Calculations on TaTiN2 in P-6m2, #187 with vdW-DF-cx yield an average volume per atom of 10.2 Å^3/atom. With DFT (r2SCAN), we obtain for NaCl-type YSb (at 3 GPa) an average volume per atom of 28.6 Å^3/atom. In the lab, YSb (Fm-3m) at ambient pressure shows a volume of 29.28 Å³/atom (diffraction). Calculations on tetragonal perovskite PbTiO3 with DFT (r2SCAN) yield an average volume per atom of 13.2 Å^3/atom. In the lab, it shows a volume of 12.66 Å³/atom (90 K, diffraction). Calculations on Al4ZrC4 in P-3m1, #164 (-3% uniaxial strain along [1-100]) with SevenNet-0 (machine-learned potential) yield an average volume per atom of 11.8 Å^3/atom. Calculations on AgCuAl2 in P-3m1 with AM05 yield an average volume per atom of 16.5 Å^3/atom. Calculations on PtPdSi in F-43m, #216 (+1.5% biaxial strain in the (001) plane) with DFT (PBEsol) yield an average volume per atom of 15.3 Å^3/atom. With DFT (PBEsol), we obtain for WMo2N3 in P6_3/mmc, #194 (-2.4% biaxial strain in the (0001) plane) an average volume per atom of 9.5 Å^3/atom. Calculations on Heusler TiNi2Ga in Fm-3m, #225 with DFT (PBEsol) yield an average volume per atom of 12.3 Å^3/atom. When it is measured, the volume is 12.71 Å³/atom (diffraction). With non-SCC DFTB (tight binding), we obtain for β-cristobalite SiO2 in I-42d, #122 (at 7.5 GPa) (remark: doubtful: it relaxed to a cell whose proportions differ from the given one's by over 8%) an average volume per atom of 10.6 Å^3/atom. Experimentally, SiO2 (P3221) at ambient pressure has a volume of 12.55 Å³/atom (diffraction). Calculations on CsCl-type CsAu in Pm-3m, #221 (at 6 GPa) with PET-OMAD-S+D3(BJ) (machine-learned potential) yield an average volume per atom of 27.0 Å^3/atom. Experimentally, CsAu (Pm-3m) at ambient pressure has a volume of 38.71 Å³/atom (diffraction). Calculations on GaVO4 in Pmc2_1, #26 with MACE-MPA-0 (machine-learned potential) yield an average volume per atom of 11.4 Å^3/atom. With DFT (r2SCAN), we obtain for In2AlSb3 in I-4m2, #119 an average volume per atom of 33.2 Å^3/atom. Calculations on AlBNSb in P3m1, #156 with rVV10 yield an average volume per atom of 16.0 Å^3/atom. With DFT (r2SCAN), we obtain for KNbSe3 in R3m, #160 an average volume per atom of 27.7 Å^3/atom. Calculations on Ta3SbSe10 in P4mm, #99 with DFT (PBE) yield an average volume per atom of 44.4 Å^3/atom. With DFT (r2SCAN), we obtain for HfTaNb2N4 in P2/m, #10 an average volume per atom of 10.9 Å^3/atom.